Computed values

## C4H12I4N2 in P-1, at a pressure of 9 GPa
HSE06+D3 results
computed band gap: 2.30 eV

## La2Ni2O5 in C2/c
DFT (r2SCAN) results
lattice constant a: 7.822 Å
lattice constant b: 7.771 Å
lattice constant c: 7.491 Å
density: 6.952 g/cm³
mean distance to the nearest neighbour: 1.995 Å
β of the conventional cell: 94.35 °

## La5Zn2Sn in I4/mcm
DFT (r2SCAN) results
volume: 30.8 Å³ per atom
experimental value: volume = 31.06 Å³/atom (293 K, diffraction)

## NpSi3 in P4/mmm
OFR2 results
net magnetic moment: 0.00 μB per atom

## Zr3Ru in Pm-3n
hybrid DFT (HSE06) results
computed band gap: 0.00 eV

## ZnN6 in C2
CHGNet 0.3.0 (machine-learned potential) results
volume: 15.4 Å³ per atom

## Nb2Ru5Ni in Pmmm
PET-OMat-S (machine-learned potential) results
volume: 14.4 Å³ per atom

## TaWGe in P-62m
DFT (PBEsol) results
density of states within about 0.2 eV of the Fermi level: 0.339 states/eV per atom

## Mn3Fe2Pt in P3m1
DFT (r2SCAN) results
remark: not the ground state
net magnetic moment: 2.92 μB per atom

## Sc4Ni6SiGe in P-3m1, -0.8% [11-20] uniaxial strain
MACE-MPA-0 (machine-learned potential) results
volume: 14.0 Å³ per atom

## MgHfTiAg in P4mm
DFT (r2SCAN) results
density of states within about 0.2 eV of the Fermi level: 0.456 states/eV per atom
mean Fermi velocity: 4.090 10⁵ m/s

## LiAgHgTaTe4 in P222
DFT (r2SCAN) results
volume: 38.5 Å³ per atom

## 3R-CaSi2 in R-3m
MACE-MPA-0 (machine-learned potential) results
elastic constant C44: 41.07 GPa
Poisson's ratio (Hill average): 0.242
longitudinal speed of sound in a polycrystal: 7.373 km/s
transverse speed of sound in a polycrystal: 4.304 km/s
elastic Debye temperature: 507.3 K

## rhombohedral barium bismuth oxide in R-3
DFT (PBEsol) results
volume: 16.4 Å³ per atom
experimental value: volume = 16.58 Å³/atom (diffraction)

## Mn2Ni4PtPd in Pmmm
hybrid DFT (HSE06) results
remark: doubtful: it relaxed to a cell whose proportions differ from the given one's by over 8%
density of states within about 0.2 eV of the Fermi level: 0.306 states/eV per atom
spin polarisation near the Fermi level: -13.27 %
largest spin moment on one atom: 4.237 μB

## Co4PdPt in Cm, FM spin arrangement
hybrid DFT (HSE06) results
computed band gap: 0.00 eV

## Nb5Ag in Cmmm, -1.6% [001] uniaxial strain
DFT (r2SCAN) results
volume: 17.7 Å³ per atom

## CrZrNbN3 in I4mm
DFT (r2SCAN) results
net magnetic moment: 0.49 μB per atom

## Ce2PdIn8 in P4/mmm, -1.5% [100] uniaxial strain
PET-OMat-S (machine-learned potential) results
volume: 25.0 Å³ per atom

## WPt3 in R-3m
DFT (PBEsol) results
volume: 15.1 Å³ per atom

## UFeS3 in Cmcm, +1.6% [001] uniaxial strain
DFT (PBEsol) results
longest distance from Fe to its first shell of neighbours: 2.287 Å
mean transverse strain: -0.728 %

## Ag6Cu in C2/m, +1.8% shear deformation between [100] and [010]
DFT (r2SCAN) results
remark: doubtful
density of states within about 0.2 eV of the Fermi level: 0.240 states/eV per atom

## BaSrHfS4 in Cmcm
DFT (PBEsol) results
formation energy: -1.93 eV per atom

## TiCoPtAl in F-43m, +2.4% uniaxial strain along [001]
r2SCAN+rVV10 results
net magnetic moment: 0.50 μB per atom

## molybdic anhydride-II, -3% [100] uniaxial strain
rev-vdW-DF2 results
energy relative to the unstrained cell: 6.426 meV/atom
uniaxial stress, positive in tension: -5.454 GPa

## Ba3NbFe2S9 in P-3m1, at 2 GPa
DFT (r2SCAN) results
change in volume: -2.829 %

## Ag9Cu in P4/m, biaxially strained by +3% in the (100) plane
GFN1-xTB (tight binding) results
energy relative to the unstrained cell: 7.740 meV/atom
mean in-plane stress, positive in tension: 1.925 GPa

## 6H-ZnS in P63mc
hybrid DFT (HSE06) results
lattice constant a: 3.832 Å
lattice constant c: 18.79 Å
density: 4.064 g/cm³
mean distance to the nearest neighbour: 2.347 Å
shortest distance from S to its first shell of neighbours: 2.346 Å
longest distance from S to its first shell of neighbours: 2.351 Å
experimental value: a = 3.82, c = 18.72 Å (6H), density = 4.099 g/cm³ (6H)

## Ag4SnBi in F-43m
TM results
formation energy: 0.01 eV per atom

## Cs4Pb2Cl4IBr3 in Amm2
DFT (r2SCAN) results
lattice constant a: 8.011 Å
lattice constant b: 8.011 Å
lattice constant c: 18.44 Å
density: 4.082 g/cm³
mean distance to the nearest neighbour: 3.133 Å

## CdSnO3 (cadmium metastannate) in R-3c, biaxially strained by -2% in the (0001) plane
TASK results
computed smallest direct gap: 2.538 eV
experimental value: unstrained CdSnO3 (Pnma): optical gap = 3.0 eV (at an unstated temperature)

## HgSb2SeSCl2 in Cm
hybrid DFT (HSE06) results
shortest distance from Hg to its first shell of neighbours: 3.533 Å
longest distance from Hg to its first shell of neighbours: 3.922 Å